DFT results

orthorhombic AgBiS (#62) was studied in r2SCANh, where its calculated lowest direct band-gap energy E_dir equals 0.591 eV.

AlN (Fm-3m) was studied in GW (G0W0 from LDA), where its calculated lowest direct band-gap energy E_dir equals 7.433 eV. As measured, AlN (F-43m) has a smallest direct gap of 5.93 eV (film, spectroscopic ellipsometry).

Within r2SCAN+rVV10, orthorhombic Hg₂TiSe₂S₂ (#42) is found to have a calculated lowest direct band-gap energy E_dir of 1.256 eV.

Within r²SCAN, monoclinic Cu₂HgSiS₄ (#7) (under +1.5% shear between [001] and [010]) is found to have a calculated lowest direct band-gap energy E_dir of 0.994 eV.

Within N12-SX, cubic HfS₂ (hafnium disulphide) (#227) is found to have a calculated lowest direct band-gap energy E_dir of 1.436 eV.

hexagonal CsScS₂ (#194) (-3% strain applied along the [1-100] axis) was studied in HSE06, where its calculated lowest direct band-gap energy E_dir equals 3.406 eV, its E_strain equals 5.764 meV/atom and its uniaxial stress σ (positive in tension) equals -2.384 GPa.

Within r2SCAN+D3(BJ), rhombohedral BeCd₂ZnSe₄ (#160) (using the BeCd₂ZnS₄ cell parameters) is found to have a calculated lowest direct band-gap energy E_dir of 1.746 eV.

Within mBEEF, rhombohedral NaGaIn₂Cl₆ (#148) is found to have a calculated lowest direct band-gap energy E_dir of 3.476 eV.

tetragonal Tl₂HgSiSe₄ (#121) (under 1 GPa pressure) was studied in HISS+SOC, where its calculated lowest direct band-gap energy E_dir equals 1.284 eV.

SrAl2S4 (I422) (on the lattice of BaAl2S4) was studied in evGW@r2SCAN, where its calculated lowest direct band-gap energy E_dir equals 5.784 eV.

trigonal NaSnIrH₆ (#156) (using the NaPbIrH₆ cell parameters) was studied in WC, where its calculated lowest direct band-gap energy E_dir equals 1.765 eV.

orthorhombic KAuO₂ (potassium aurate) (#63) (+1.5% equibiaxial strain in (001)) was studied in optB88-vdW, where its calculated lowest direct band-gap energy E_dir equals 1.780 eV.

cubic As₄SiS₈ (#216) (under 1 GPa pressure) was studied in r²SCAN, where its calculated lowest direct band-gap energy E_dir equals 1.933 eV.

Within vdW-DF3-opt2, trigonal Ba₃PbZr₂O₉ (#164) is found to have a calculated lowest direct band-gap energy E_dir of 2.994 eV.

trigonal GeAs₄STe₆ (#164) was studied in HSE06, where its calculated lowest direct band-gap energy E_dir equals 0.607 eV and its directionally averaged hole effective mass (harmonic mean) equals 0.226 m_0.

Within LAK, Mg2AgInSe4 (I-42m) is found to have a calculated lowest direct band-gap energy E_dir of 1.953 eV.

Within SCAN, cubic aluminum arsenide (under 4.5 GPa pressure) is found to have a calculated lowest direct band-gap energy E_dir of 2.998 eV. In the lab, AlAs (F-43m) at ambient pressure shows a smallest direct gap of 2.9 eV (300 K).

tetragonal Li₂PbGeS₄ (#121) (+2.4% [001] uniaxial strain, lateral dimensions fixed) was studied in DD-r2SCANH, where its calculated lowest direct band-gap energy E_dir equals 3.437 eV.

Within HSE06, tetragonal SiC (silicon carbide) (#136) is found to have a calculated lowest direct band-gap energy E_dir of 3.855 eV. When SiC (3C, F-43m) is measured, the smallest direct gap is 5.8 eV (X5v-X1c critical point transition, assigned with band calculation, reflectivity).

Within HSE06, monoclinic KTl₂TaO₄ (#8) (-1.5% equibiaxial strain in (001)) is found to have a calculated lowest direct band-gap energy E_dir of 4.055 eV.

rhombohedral Mg₂Zn₃Se₄Te (#160) was studied in HSE06, where its calculated lowest direct band-gap energy E_dir equals 1.547 eV.

Within r2SCAN0, rhombohedral Rb₂K₂BeAsP (#160) (-1% strain applied along the [11-20] axis) is found to have a calculated lowest direct band-gap energy E_dir of 2.426 eV.

Within r²SCAN, SrSi2-type barium disilicide (-2.4% equibiaxial strain in (001)) (remark: doubtful: the gap is so narrow that the bands may be crossed or inverted) is found to have a calculated lowest direct band-gap energy E_dir of 0.125 eV. When BaSi2 (Pnma) is measured, the smallest direct gap is 1.39 eV (film, 500 nm, 295 K, direct absorption edge from photocurrent spectrum).

Within HSE06, Be2Cd2HgSe5 (R3m) is found to have a calculated lowest direct band-gap energy E_dir of 1.185 eV.